Calculated properties

crystal & symmetry & case & theory & remark & result & experiment \\
\hline
MgO & Fm-3m & - & DFT (PBEsol) & - & density 3.576 g cm⁻³; average nearest-neighbor distance 2.107 Å; length of lattice vector a 4.215 Å; Mg-site bond length averaged over the 6 nearest neighbours 2.107 Å & density = 3.58 g/cm³ (magnesia), a = 4.2 Å (rock salt, powder XRD) \\
Al$_{4}$NPAs$_{2}$ & P$\bar{4}$2m & - & GFN1-xTB (tight binding) & - & elastic stiffness c44 32.22 GPa & - \\
V$_{2}$Al & P4$_{2}$/mnm & - & DFT (PBE) & - & density of electronic states g(E) within roughly 0.4 eV on either side of the Fermi level 1.006 states/eV per atom; VRH shear modulus G 82.32 GPa; Young's modulus (Voigt–Reuss–Hill average) 210.4 GPa; elastic stiffness c11 268.3 GPa; elastic stiffness c12 104.0 GPa; elastic stiffness c13 101.3 GPa & - \\
zirconia & P4$_{2}$/nmc & biaxially strained by -1.2% in the (001) plane & CHGNet 0.3.0 (machine-learned potential) & without LO-TO splitting & highest Γ-point phonon frequency 586 1/cm & unstrained ZrO2 (tetragonal, P42/nmc): highest zone-centre phonon = 648 cm⁻¹ (powder, Raman spectroscopy) \\